strontium titanium niobium oxide (Sr₂TiNbO₆) [P4/mmm] by PBEsol => single-crystal elastic constant C33 364.9 GPa, single-crystal elastic constant C44 87.77 GPa
Bi3 Sb1 Te6 [R3̄m] by PBE+D3(BJ) => volume per atom 33.1 A^3/atom
lithium silver indium germanide (Li₄AgInGe₂) [R3̄m] by TPSS => calculated band gap 0.00 eV
bismuth antimonide (Bi₅Sb₃) [R3m], +0.8% axial strain in the [112̄0] direction by r2SCAN => volume per atom 35.0 A^3/atom
Ge2 Pd1 Pt3 Si2 [Pm], +0.8% axial strain in the [001] direction by r2SCAN => unit-cell parameter a 5.686 Å, unit-cell parameter b 3.615 Å, unit cell dimension c 6.139 Å, mass density 11.76 g/cm3, average nearest-neighbor distance 2.436 Å, minimum distance from Ge to its nearest neighbors 2.485 Å
copper cadmium zinc oxide (CuCdZn₂O₄) [Pm] by PBEsol => mean Cu-site bond distance (CN = 4) 1.973 Å
lutetium tungsten arsenide (LuWAs₃) [R3̄c], at 2 GPa by PET-OMAD-S (machine-learned potential) => volume per atom 20.1 A^3/atom
FeO [Fm-3m], +2.4% biaxial strain in the (111) plane by LDA => near-Fermi-level density of states (DOS, window half-width ≈ 0.2 eV) 0.601 states/eV per atom, mean carrier speed at the Fermi energy 3.150 10⁵ m/s, spin polarization near EF -98.00 %, highest spin magnetic moment among all atomic sites 3.679 μ_B, strain energy 6.267 meV per atom, mean in-plane normal stress in the tension-positive convention 4.499 GPa; vs lab value: FeO (Fm-3m): ordered moment 4.03 μB (for Fe, for the composition Fe₀.₉₉O, at 8 K, by neutron diffraction, on a powder)
As3 Ga4 N1 [P4̄3m] by PBEsol => Hill shear modulus 43.06 GPa, polycrystalline Young's modulus (Hill) 110.4 GPa, single-crystal elastic constant C11 126.0 GPa, single-crystal elastic constant C12 63.19 GPa, single-crystal elastic constant C44 53.21 GPa, Poisson's ratio νH in the Hill approximation 0.281
ordered Hf₀.₇₅Zr₀.₂₅O₂ [I4̄2m], (100) plane strained biaxially by +1.5% by PBE => calculated band gap 4.43 eV
hafnium tin oxide (HfSnO₄) [P2₁2₁2] by PBE => volume per atom 12.4 A^3/atom
S3 Sb2 [C2/m] by r2SCAN => calculated lowest direct band-gap energy E_dir 1.134 eV; vs lab value: S3 Sb2 (Pnma): smallest direct gap 1.72 eV (single crystal, optical absorption)
Se1 Te1 [P4/mmm], -1.5% axial strain in the [110] direction by PBEsol+SOC => volume per atom 26.3 A^3/atom
ordered ZnTe₀.₂₅Se₀.₅S₀.₂₅ [P4̄2m] by WC (remark: doubtful: it includes the strain energy of another functional's geometry) => E_f -0.60 eV per atom
ordered Hf₀.₅Ti₀.₅CrN₂ [P2/m] by r2SCAN (remark: doubtful) => net magnetic moment μ 0.51 Bohr magnetons per atom
gallium aluminum arsenide (Ga₂AlAs₃) [Imm2], (001) plane strained biaxially by +1% by PBEsol => lowest optical-branch frequency at the BZ center (negative for an imaginary mode) 74.37 cm-1